DFT results

- Pt2AuGa [P4/mmm]: r2SCAN ΔH_f -0.39 eV atom⁻¹
- OsPt3B(0001) surface [R-3m]: r2SCAN γ_surf 1.57 J m⁻²
- LiZnPS4 [I-4]: HSE06 computed bandgap 3.80 eV [experiment: band gap 3.38 eV (powder, optical gap)]
- Pd/Pt/Au(111), 150 °C: RPBE harmonic vibrations metal–adsorbate stretching frequency of CO adsorbed atop 462 cm⁻¹, C-O bond stretching frequency of CO in the on-top position 2053 cm⁻¹
- Ta6C2N [P-31m]: r2SCAN density ρ 15.26 g/cc, cohesive energy per atom 8.33 eV atom⁻¹, total density of states (TDOS) at E_F 0.277 per eV per atom
- InSiS3 [C2/m]: HSE06+D3 computed direct gap E_g^dir 2.92 eV, density ρ 3.84 g/cc, energy relative to competing phases -1 meV/atom
- SmRh2Ge2 [I4/mmm]: r2SCAN density ρ 9.38 g/cc, energy relative to competing phases -69 meV/atom, total density of states (TDOS) at E_F 0.52 per eV per atom
- SiC: 4H-SiC with 1 Al and 3 C added, and 3 Si removed, structure ae31fc: PBEsol energy difference ΔE with respect to the starting configuration -13.09 eV
- BeWN2 [P63mc]: HSE06 computed bandgap 1.88 eV
- CdSnP2S6(0001) surface [P-31c]: HSE06, with the vacuum from r2SCAN HSE06 ionisation potential (IP) 6.09 eV, depth of the HSE06 conduction band minimum below the vacuum level 3.63 eV
- Cd3GeSe5 [C2221]: r2SCAN+rVV10 computed bandgap 1.42 eV
- KLa2PTe2 [P-3m1]: r2SCAN+rVV10 density ρ 4.88 g/cc, energy relative to competing phases 36 meV/atom, cohesive energy per atom 4.72 eV atom⁻¹